- Co3Ni3P2As4 (space group Cm, no. 8): PBEsol d_min(As–first shell) 2.254 Å, longest As bond length in the first coordination shell 2.468 Å
- Hf3TiSe4Te4, sheet, on the lattice of Hf3ZrSe4Te4: rSCAN (remark: doubtful) work function φ 5.00 eV
- YCrO3 (space group Pnma): mBJ (remark: not the ground state) theoretical energy band gap 2.94 eV
- wurtzite gallium phosphide: PBE V/N 21.0 Å3/atom; vs experimental value: GaP (F-43m): volume = 20.24 Å³/atom (diffraction)
- LiGaNCl (space group R3m, no. 160), on the lattice of LiInNCl: PBE+D3(BJ) (remark: without LO-TO splitting) maximum zone-center phonon frequency (no LO-TO splitting) 434 cm^-1
- Be2SnSe6O, sheet: PBE+D3 electron affinity (EA) 4.52 eV
- Cd5SeTe4 (space group I-4), +1.5% uniaxial strain along [110]: PBEsol theoretical Eg^dir 0.572 eV; vs experimental value: unstrained Cd5SeTe4 (alloy, F-43m): band gap = 1.43 eV (photoluminescence)
- Pt2Al9 (space group P2_1/c, no. 14): PBEsol ΔEf -0.48 eV atom⁻¹